Simulation summary

When CuOsZr<sub>2</sub> (No. 123) (uniaxial strain ε = +1.6% along [110]) is calculated with SevenNet-l3i5 (machine-learned potential), the volume per atom is 17.9 Å^3/atom.
We ran DFT-LDA on Cu<sub>3</sub>Mn<sub>2</sub> (No. 12) (ε<sub>biax</sub> = +2% in the (001) plane) and found that its magnetization M is 1.26 μB/atom.
We ran DFT-LDA on BaSe3 (P-421m) (+3% uniaxial strain along [100]) and found that its calculated minimum direct band gap is 0.828 eV. In the lab, unstrained BaSe3 (P-421m) shows a smallest direct gap of 1.7 eV (powder, optical absorption edge).
When WC-type niobium nitride is calculated with SCAN, the N(E<sub>F</sub>) is 0.089 states/eV per atom.
When NiCo<sub>7</sub>Fe<sub>2</sub> (No. 156) is calculated with SevenNet-l3i5 (machine-learned potential), the Voigt–Reuss–Hill shear modulus is 125.0 GPa, the polycrystalline Young's modulus (Hill) is 335.4 GPa, the elastic stiffness c11 is 498.2 GPa, the elastic stiffness c12 is 257.3 GPa, the elastic stiffness c13 is 248.2 GPa and the elastic stiffness c33 is 703.2 GPa.
When a sheet of indium monosulfide (lattice fixed to that of InSe) is calculated with DFT-LDA, the calculated band-gap energy is 0.85 eV.
When α-cristobalite SiO2 (P41212) is calculated with optB88-vdW (remark: without LO-TO splitting), the highest optical phonon frequency at Γ is 1091 cm^-1. When SiO2 (P41212) is measured, the highest zone-centre phonon is 1196 cm⁻¹ (powder, infrared spectroscopy).
When rutile (titanium dioxide) (uniaxial strain ε = -1.6% along [001]) is calculated with Buckingham (force field), the volume per atom is 10.0 Å^3/atom. Measurements on unstrained TiO2 (P42/mnm) find a volume of 10.41 Å³/atom (diffraction).
We ran GGA-PBE on MoSi<sub>2</sub>C<sub>3</sub> (No. 186) (remark: doubtful: it includes the strain energy of another functional's geometry) and found that its formation enthalpy is 0.09 eV per atom.
When zirconium germanate (No. 65) (4.5 GPa) is calculated with rigid-ion Morse (force field), the volume per atom is 10.9 Å^3/atom. In the lab, ZrGeO4 (I41/a) at ambient pressure shows a volume of 10.41 Å³/atom (diffraction).
When InGaO<sub>3</sub> (No. 194) is calculated with MACE-MPA-0 (machine-learned potential), the formation enthalpy is -1.88 eV per atom.
When In3AsSb2 (I-4m2) (+0.75% biaxial strain in the (001) plane) is calculated with GGA-PBEsol, the E<sub>strain</sub> is 0.651 meV/atom and the average in-plane stress (σ<sub>xx</sub> + σ<sub>yy</sub>)/2 (tensile > 0) is 0.425 GPa.
When Ta<sub>2</sub>Se<sub>5</sub> (No. 65) is calculated with r2SCAN meta-GGA, the mean density of states in a window of roughly ±0.2 eV centred on E<sub>F</sub> is 0.569 states/eV per atom.
We ran vdW-DF-C09 on ordered Ba<sub>0.5</sub>Sr<sub>0.5</sub>Zr<sub>0.5</sub>Ti<sub>0.5</sub>O<sub>3</sub> (No. 25) and found that its volume per atom is 13.4 Å^3/atom.
We ran GGA-PBEsol on PbSiGe<sub>2</sub> (No. 115) (uniaxial strain ε = -3% along [110]) and found that its volume per atom is 25.6 Å^3/atom.
When Zr<sub>2</sub>PbBaO<sub>6</sub> (No. 38) is calculated with DFT-LDA, the calculated minimum direct band gap is 3.748 eV.
We ran GGA-PBEsol on GeSi<sub>2</sub> (No. 164) (ε<sub>biax</sub> = +1% in the (0001) plane) and found that its m<sub>e</sub>* is 0.27 m0.
When TaTi3C4 (Pm-3m) is calculated with r2SCAN meta-GGA, the mean density of states in a window of roughly ±0.2 eV centred on E<sub>F</sub> is 0.194 states/eV per atom, the Voigt–Reuss–Hill shear modulus is 205.8 GPa, the polycrystalline Young's modulus (Hill) is 498.1 GPa, the elastic stiffness c11 is 571.5 GPa, the elastic stiffness c12 is 143.8 GPa and the elastic stiffness c44 is 200.6 GPa.
When LiAg2 (P2/m) is calculated with DFT-LDA, the volume per atom is 15.0 Å^3/atom.
We ran GGA-PBEsol on ordered Sc<sub>0.25</sub>In<sub>0.25</sub>Al<sub>0.5</sub>N (No. 123) and found that its Voigt–Reuss–Hill shear modulus is 152.3 GPa, its polycrystalline Young's modulus (Hill) is 371.1 GPa, its elastic stiffness c11 is 447.2 GPa, its elastic stiffness c12 is 61.44 GPa and its elastic stiffness c13 is 149.0 GPa.
We ran GGA-PBEsol on VCrLa<sub>2</sub>O<sub>6</sub> (No. 148) (remark: not the ground state) and found that its theoretical density is 6.803 g/cm^3, its average nearest-neighbor distance ⟨d<sub>NN</sub>⟩ is 2.053 Å, its lattice parameter along the a axis is 5.531 Å, its lattice constant c is 13.18 Å and its mean V-site bond distance (CN = 6) is 1.980 Å.
When HfBr4 (P-43m) is calculated with r2SCAN+rVV10, the calculated band-gap energy is 4.27 eV.
We ran GGA-PBE on ordered Mg<sub>0.5</sub>Zn<sub>0.5</sub>Se (No. 156) (ε<sub>biax</sub> = +1.6% in the (0001) plane) and found that its ε<sub>s</sub> is 9.4.
We ran WC on W<sub>3</sub>NbS<sub>8</sub> (No. 44) and found that its calculated band-gap energy is 0.00 eV.
We ran SevenNet-0 (machine-learned potential) on H2MnFeO4 (Pmc21) and found that its volume per atom is 8.9 Å^3/atom.
When ordered Ga<sub>0.5</sub>Al<sub>0.5</sub>Sb (No. 115) is calculated with HSE06@PBE, the calculated band-gap energy is 0.97 eV.
When NbC (P63/mmc) is calculated with PET-MAD-S 1.6 (machine-learned potential), the volume per atom is 11.4 Å^3/atom. In experiments on NbC (Fm-3m), the volume is 11.16 Å³/atom (diffraction).
We ran GGA-PBEsol on ordered Ga<sub>0.5</sub>Al<sub>1.5</sub>S<sub>3</sub> (No. 148) and found that its volume per atom is 17.9 Å^3/atom.
We ran PBE0 on ScYN<sub>2</sub> (No. 123) and found that its calculated band-gap energy is 1.71 eV.
When PdCrOSe (No. 8) (+1.12% [010]/[100] shear strain) is calculated with DFT-LDA, the average nearest-neighbor distance ⟨d<sub>NN</sub>⟩ is 2.058 Å, the minimum first-shell distance around Se is 2.334 Å and the longest Se–neighbour distance in the first coordination sphere is 2.423 Å.
We ran GGA-PBEsol on a sheet of ordered W<sub>0.5</sub>Mo<sub>0.5</sub>Se<sub>2</sub> (ε<sub>biax</sub> = +3% in plane) and found that its minimum optical phonon frequency ω<sub>min</sub> at the Γ point (imaginary modes negative) is 95.95 cm^-1.
We ran PBEsol+D3 on CSiO<sub>4</sub> (No. 109) (uniaxial strain ε = +1.2% along [110]) and found that its calculated minimum direct band gap is 4.799 eV.